Computed values

CH3SI (space group P21) | r2SCAN+D4 | calculated Eg^dir: 1.98 eV
MnTiI5 (space group C2/m) | r2SCAN+U+rVV10 | atomic volume: 35 Å³ per atom
monoclinic MgBrF (space group Cm) | r2SCAN+rVV10 | atomic volume: 20 Å³ per atom
cubic barium antimonide (Ba₃Sb) (space group Pm3̄m) | DFT (PBE) | total magnetic moment per atom: 0.0 μB/atom
trigonal lithium titanium sulfide (LiTi₂S₄) (space group P3̄m1) | DFT (r2SCAN) | theoretical density: 3.10 g/cm³ | signed distance to the hull of all other phases (positive above): 22 meV atom⁻¹ | E_coh: 4.83 eV atom⁻¹ | electronic DOS g(EF): 0.51 per eV per atom
tetragonal MnRhIr intermetallic (space group P4mm) | DFT (r2SCAN) | heat of formation: -0.3 eV atom⁻¹
trigonal antimony telluroiodide (SbTeI) (space group P3m1) | derived from diffusion Monte Carlo on cohesion (with LDA's fixed nodes, against r2SCAN+rVV10) | decrease in cohesive energy E_coh with diffusion Monte Carlo (DMC): 0.19 eV atom⁻¹
Ag2Fe2Cr3O13 (space group C2) | r2SCAN+rVV10 | heat of formation: -1.5 eV atom⁻¹
B2 lead sulfide | DFT (r2SCAN) | atomic volume: 24 Å³ per atom; vs observed: PbS (Fm-3m): volume = 25.86 Å³/atom (120 K, diffraction)
W9In (space group P4/mmm) | DFT (r2SCAN) | total magnetic moment per atom: 0.0 μB/atom
cubic zinc scandium selenide (ZnSc₂Se₄) (space group Fd3̄m) | r2SCAN with spin-orbit coupling | r2SCAN VBM valley splitting: 0.000 meV
hexagonal Cs₃PbO₃I (space group P6₃/m) | r2SCAN with spin-orbit coupling | VBM spin splitting (r2SCAN): 0.000 meV | Rashba parameter at the VBM (r2SCAN): 0.00 eV Å | conduction-band-edge spin splitting calculated with r²SCAN: 0.000 meV | αR (CBM, r2SCAN): 0.00 eV Å | r2SCAN VBM valley splitting: 0.000 meV
cubic copper iron oxide (CuFe₅O₈) (space group F4̄3m) | DFT (r2SCAN) | theoretical density: 5.29 g/cm³ | signed distance to the hull of all other phases (positive above): 61 meV atom⁻¹ | E_coh: 5.07 eV atom⁻¹ | electronic DOS g(EF): 0.11 per eV per atom
monoclinic YAsOSe₂ (space group P2₁/m) | GW (G₀W₀@r2SCAN) | calculated bandgap energy: 0.6 eV
Pb2OF2 (space group P42/nmc) | DFT (PBE) | calculated Eg^dir: 3.06 eV
CaThF6 (space group Cmmm) | r2SCAN, harmonic | lowest zone-center optical phonon frequency from r2SCAN (imaginary modes shown as negative): 39 cm^-1 | largest vibrational wavenumber at the Brillouin-zone centre (r2SCAN, LO shift omitted): 486 cm^-1 | lowest cell-doubling phonon frequency (r2SCAN, negative if imaginary): -42 cm^-1 | largest-magnitude imaginary frequency in the r2SCAN phonon spectrum (shown as negative, 0 if none): -42 cm^-1 | highest r2SCAN phonon frequency: 503 cm^-1
monoclinic BiCdO₂Cl (space group P2₁/m) | G0W0 with spin-orbit coupling | calculated bandgap energy: 4.5 eV
rhombohedral tin monosulfide (SnS) (space group R3̄m) | r2SCAN+rVV10 | total magnetic moment per atom: 0.0 μB/atom
cubic magnesium cobalt hydride (MgCoH₃) (space group Pm3̄m), double counting: following, kelvin: 1200 | PBEsol+DMFT at 1200 K | magnetic-ion contribution to the states at the poorer edge of the DMFT gap (0 if there is no gap or a wide band sets it): 0.0 %
tetragonal thorium tantalum nitride (Th₂Ta₅N₉) (space group P4/mmm) | DFT (r2SCAN) | heat of formation: -1.3 eV atom⁻¹
orthorhombic nickel sulfate (NiSO₄) (space group Cmcm) | DFT (PBE) | bulk modulus B: 79 GPa
trigonal cadmium zinc manganese sulfide (CdZn₂MnS₄) (space group P3m1) | DFT (r2SCAN) | atomic volume: 21 Å³ per atom
cubic Ba₂TbSbO₆ (space group Fm3̄m) | DFT (r2SCAN) | theoretical density: 7.14 g/cm³ | signed distance to the hull of all other phases (positive above): -106 meV atom⁻¹
monoclinic uranyl metaborate (UB₂O₆) (space group C2) | r2SCAN+rVV10 | bulk modulus B: 56 GPa
cubic lithium platinum oxide (LiPt₃O₄) (space group P4̄3n), nonmagnetic calculation | DFT (r2SCAN) | heat of formation: -0.9 eV atom⁻¹
tetragonal lithium indium hydride (LiInH₄) (space group I4̄) | hybrid DFT (HSE06) | calculated Eg^dir: 6.35 eV
AcTeI (space group P21/c) | r2SCAN+D4 | atomic volume: 43 Å³ per atom
monoclinic Ga₃P₄H₃ (space group Cm) | DFT (r2SCAN) | total magnetic moment per atom: 0.0 μB/atom
rhombohedral potassium ruthenium oxide (KRuO₃) (space group R3̄) | DFT (r2SCAN) | heat of formation: -1.4 eV atom⁻¹
trigonal Na₄FeO₂F₃ (space group P3̄m1) | r2SCAN+U | theoretical density: 3.48 g/cm³ | signed distance to the hull of all other phases (positive above): 22 meV atom⁻¹
orthorhombic tantalum molybdenum carbide (TaMoC) (space group P2₁2₁2) | DFT (r2SCAN) | shear modulus G: 158 GPa | elastic modulus (E): 403 GPa
cubic K₂CuIO₆ (space group Fm3̄m) | DFT (r2SCAN) | highest magnetic moment on any atom: 0.84 Bohr magnetons | magnetization: 0.19 T | absolute DOS spin polarization at EF: 100 % | energetic preference for ferromagnetism over the lowest-lying alternative ordering: 102 meV per magnetic atom